When KLaGeSe4 (space group P21) is calculated with r2SCAN meta-GGA, the energy of formation is -1.39 eV per atom.

We ran r2SCAN meta-GGA on tetragonal V$_{11}$Co$_2$Rh$_3$ intermetallic (space group P-4m2) and found that its net moment is 0.15 μB per atom.

When AgTa(BO3)2 (space group R-3) is calculated with HSE06 hybrid DFT, the energy of formation is -2.30 eV per atom.

We ran r²SCAN+D4 on CH2SCl4 (space group P-1) and found that its volume is 19.2 Å³ per atom.

When Cu2BeS2 (space group C222) is calculated with HSE06 hybrid DFT, the net moment is 0.00 μB per atom.

We ran DFT (PBE) on tetragonal LiTlSe$_2$ (lithium thallium selenide) (space group I-42d) and found that its density is 5.44 g/cm³, its energy above competing phases is -2 meV/atom and its cohesive energy is 2.84 eV/atom.

When tetragonal RbLaOs$_2$O$_7$ (rubidium lanthanum osmium oxide) (space group P4/mmm) is calculated with r2SCAN meta-GGA, the energy of formation is -1.83 eV per atom.

When cubic TlRa$_2$TaO$_6$ (thallium radium tantalum oxide) (space group Fm-3m) is calculated with HSE06 hybrid DFT, the computed least direct gap is 3.78 eV.

We ran DFT (PBE) on hexagonal Ni$_2$Ga intermetallic (space group P6$_3$/mmc) and found that its energy of formation is -0.32 eV per atom.

We ran HSE06 hybrid DFT on trigonal anhydrous magnesium perchlorate (space group P-3) and found that its computed least direct gap is 7.80 eV.

When TlFe2S2 (space group I4/mmm) is calculated with r2SCAN meta-GGA, the energy of formation is -0.43 eV per atom.

When hexagonal chromium(I) hydride (space group P6$_3$/mmc) is calculated with DFT (PBE), the energy of formation is -0.01 eV per atom. Experiment gives it a formation enthalpy of -6 kJ/mol (298 to 423 K).

We ran r2SCAN meta-GGA on orthorhombic Rb$_3$ScP$_2$ (rubidium scandium phosphide) (space group Ibam) and found that its energy of formation is -0.79 eV per atom.

When triclinic Ca$_2$Cu$_3$Mn$_3$O$_{12}$ (calcium copper manganese oxide) (space group P-1) is calculated with r²SCAN+U, the density is 4.42 g/cm³ and the energy above competing phases is 67 meV/atom.

When trigonal BaPa$_2$O$_6$ (barium protactinium oxide) (space group P-3m1) is calculated with an optimally tuned hybrid with spin-orbit coupling, the computed band gap is 5.21 eV.

When Na$_3$Li$_3$Al$_2$F$_{12}$ garnet is calculated with PBE0, the volume is 11.2 Å³ per atom. In the lab, it shows a volume of 11.13 Å³/atom (diffraction).

When tetragonal Mg$_2$In$_3$ intermetallic (space group P4/m) is calculated with r2SCAN meta-GGA, the bulk modulus is 46 GPa.

We ran r2SCAN meta-GGA on rhombohedral RbEuAs$_2$O$_7$ (space group R3m) and found that its volume is 19.6 Å³ per atom.

We ran r²SCAN+U on CrTiF6 (space group P-1, triclinic) and found that its computed band gap is 1.44 eV.

We ran r²SCAN+D4 on rhombohedral LiYBr (lithium yttrium bromide) (space group R-3m) and found that its density is 3.64 g/cm³, its energy above competing phases is 200 meV/atom and its states at Fermi level is 0.76 per eV per atom.

When monoclinic CrV$_7$O$_8$ (chromium vanadium oxide) (space group C2/m) is calculated with r²SCAN+U, the volume is 10.1 Å³ per atom.

When hexagonal Hf$_3$PbC$_2$ (hafnium lead carbide) (space group P6$_3$/mmc) is calculated with r2SCAN meta-GGA, the bulk modulus is 161 GPa.

We ran r2SCAN meta-GGA on hexagonal BaCd(CO$_3$)$_2$ (space group P6$_3$/m) and found that its density is 4.41 g/cm³ and its cohesive energy is 5.49 eV/atom.

When orthorhombic barium monoferrite (space group Cmc2$_1$) is calculated with r²SCAN+U, the density is 4.77 g/cm³ and the energy above competing phases is -25 meV/atom. As measured, BaFe2O4 (Cmc21) has a density of 4.806 g/cm³ (orthorhombic, X-ray density, XRD Rietveld refinement).

When RbSnCl3 (space group R3c) is calculated with HSEsol, the computed band gap is 3.59 eV.

When monoclinic sodium hydroselenide (space group Cc) is calculated with r2SCAN meta-GGA, the electronic permittivity by r2SCAN is 2.72.

When tetragonal Li$_2$SrGeTe$_4$ (space group I-42m) is calculated with r²SCAN+rVV10, the density is 4.72 g/cm³, the energy above competing phases is 6 meV/atom and the cohesive energy is 3.37 eV/atom.

When kermesite (antimony oxysulfide) (space group P-1) is calculated with a Pourbaix diagram (r²SCAN+rVV10, with tabulated energies of ions and oxides), the largest share of its atoms other than O and H that dissolve or leave as gas at pH 7 from −0.7 to 0.7 V is 100 %, the volume of the solids with oxygen that it turns into where it is least stable at pH 7 from −0.7 to 0.7 V, over its own is 0.0 and the largest driving force to decompose in water at pH 7 from −0.7 to 0.7 V is 1.70 eV per atom.

When tetragonal Eu$_4$Bi$_2$O (europium bismuth oxide) (space group I4/mmm) is calculated with r2SCAN meta-GGA, the energy of formation is -1.69 eV per atom.

We ran r2SCAN meta-GGA on EuNbO4 (space group C2/c) and found that its bulk modulus is 136 GPa.

We ran r2SCAN meta-GGA on CaAlO(BO3) (space group Pnma) and found that its net moment is 0.00 μB per atom.

When cubic lanthanum nickel manganese oxide (space group Fm-3m) is calculated with DFT (PBE), the energy of formation is -2.41 eV per atom.